Computed values

[LDA] diamond cubic Si (space group Fd-3m) (remark: without LO-TO splitting): top zone-centre optical mode = 520 1/cm; vs lab value: highest zone-centre phonon 520 cm⁻¹ (Raman scattering)
[AM05] MgIn (space group Pm-3m) (remark: without LO-TO splitting): top zone-centre optical mode = 185 1/cm
[r²SCAN] Ga3AlP2Sb2 (space group Amm2) (remark: without LO-TO splitting): top zone-centre optical mode = 388 1/cm
[PBEsol] SrZrC4 (space group C2/m) (remark: without LO-TO splitting): top zone-centre optical mode = 1613 1/cm
[PBEsol] Ca2AsBr (space group P3m1), constrained to the Cd2AsBr lattice (remark: without LO-TO splitting): top zone-centre optical mode = 293 1/cm
[PBE] SnSe2 (space group I-42d), on the lattice of GeSe2 (remark: without LO-TO splitting): top zone-centre optical mode = 247 1/cm
[PBEsol] Sc4GaN5 (space group C2/m) (remark: without LO-TO splitting): top zone-centre optical mode = 619 1/cm
[PET-MAD-S 1.6+D3(BJ) (machine-learned potential)] SnSSe, 2D sheet, isotropic in-plane strain of +1.2% (remark: without LO-TO splitting): top zone-centre optical mode = 328 1/cm
[PBEsol] cubic ZnS, +2.4% shear deformation between [001] and [110] (remark: without LO-TO splitting): top zone-centre optical mode = 281 1/cm; vs lab value: unstrained ZnS (F-43m): highest zone-centre phonon 276.9 cm⁻¹ (inelastic neutron scattering at room temperature)
[PET-OMat-S (machine-learned potential)] MgZnTe2O8 (space group P2) (remark: without LO-TO splitting): top zone-centre optical mode = 754 1/cm
[PBE+D4] Sb2Te3, 2D sheet, isotropic in-plane strain of -1% (remark: without LO-TO splitting): top zone-centre optical mode = 182 1/cm
[r²SCAN] ZrSn3S8 (space group R-3m), +1.5% biaxial strain in the (0001) plane (remark: without LO-TO splitting): top zone-centre optical mode = 330 1/cm